rev-vdW-DF2 predicts that ZrSeTe [#11] (P = 4 GPa) has a density of states within about 0.2 eV of the Fermi level of 0.274 states/eV per atom.
HSE06+D3(BJ) predicts that α-oxygen (O) ((100) plane strained biaxially by -1.5%) has a net moment of 1.0 μB per atom.
PET-OMat-S+D3(BJ) (machine-learned potential) gives C10H20MgO12 [#2] a volume of 9 Å³ per atom. As measured, C10H20MgO12 (P-1) has a volume of 8.84 Å³/atom (296 K, diffraction).
SevenNet-0 (machine-learned potential) gives Mg4RhPd2Ag [R-3m] (+3% biaxial strain in the (11-20) plane, other dimensions held) an energy relative to the unstrained cell of 17.54 meV/atom and a mean in-plane stress, positive in tension of 5.263 GPa.
TASK gives changchengite (IrBiS) ([001] axis strained uniaxially by -1.2%) a mean electron mass of 0.41 electron masses.
PBEsol gives Ti2Zr2O [#123] ((110) plane strained biaxially by +0.8%) a volume of 16 Å³ per atom.
MS0 predicts that La2PtSb2 [P63/mmc] has a calculated band gap of 0.0 eV.
HSE06 gives Be3Cd3SeTe5 [#156] a calculated smallest direct gap of 1.561 eV and a hole mass (harmonic mean over directions) of 0.392 m_e.
r2SCAN predicts that KBa2BiO5 [Immm] (-1.5% biaxial strain in the (010) plane) has an energy relative to the unstrained cell of 4.628 meV/atom and a mean in-plane stress, positive in tension of -2.664 GPa.
PBEsol+SOC predicts that ScTiP2 [#166] (in the ScHfP2 lattice) has a density of states within about 0.2 eV of the Fermi level of 0.557 states/eV per atom and a mean Fermi velocity of 4.019 10⁵ m/s.
M05 gives K2MgZrSe3S [#6] a calculated band gap of 2.8 eV.
PET-MAD-S 1.6 (machine-learned potential) predicts that Cd3NbAu4 [#123] (remark: without LO-TO splitting) has a top optical phonon of 179 cm⁻¹.
LAK predicts that Sc2FeC2 [C2/m] (remark: doubtful: it includes the strain energy of another functional's geometry) has an energy of formation of -0.3 eV per atom.
PBEsol predicts that Sc4SiGeTe2 [P2/m] has a density of states within about 0.2 eV of the Fermi level of 0.207 states/eV per atom.
LDA predicts that SnHg3S4 [#215] ((001) plane strained biaxially by +1%) (remark: doubtful: the gap is so narrow that the bands may be inverted) has a hole mass (harmonic mean over directions) of 0.994 m_e.
PBEsol predicts that SrTiO3 [#38] (in the BaTiO3 lattice) has a calculated band gap of 2.2 eV. When unstrained SrTiO3 (cubic perovskite, Pm-3m) is measured, the band gap is 3.25 eV.
SCAN+rVV10 predicts that ordered Sc0.6Ga0.4N [#119] (-3.6% biaxial strain parallel to (001), zero out-of-plane strain) has a hole mass (harmonic mean over directions) of 0.960 m_e.
r2SCAN predicts that CeZnGe [P63/mmc] (remark: doubtful) has a shear modulus (Hill average) of 57.25 GPa, a Young's modulus (Hill average) of 136.0 GPa, an elastic constant C11 of 169.4 GPa, an elastic constant C12 of 38.29 GPa, an elastic constant C13 of 38.15 GPa and an elastic constant C33 of 102.1 GPa.
PET-MAD-S 1.6+D3(BJ) (machine-learned potential) predicts that HgCd3Se2Te2 [#156] has a bulk modulus of 44 GPa.
optPBE-vdW predicts that MnAu2 [C2/m] has a density of states within about 0.2 eV of the Fermi level of 0.523 states/eV per atom and a largest spin moment on one atom of 3.942 μB. When MnAu2 (I4/mmm) is measured, the ordered moment is 3.5 μB (for Mn).
MS1 gives Cu2SrSnSe4 [#121] (remark: doubtful: it relaxed to a cell whose proportions differ from the given one's by over 8%) a volume of 26 Å³ per atom.
PBEsol gives an ultrathin sheet of InTe (in the InSe lattice) a calculated smallest direct gap of 1.788 eV.
r2SCAN predicts that Cr2Cu5Ni [#139] has a density of states within about 0.2 eV of the Fermi level of 0.404 states/eV per atom, a spin polarisation near the Fermi level of 43.20 % and a largest spin moment on one atom of 3.494 μB.
MACE-MPA-0+D3(BJ) (machine-learned potential) predicts that In3AlAs2Sb2 [#115] ([100] axis strained uniaxially by +3.6%) has a volume of 30 Å³ per atom.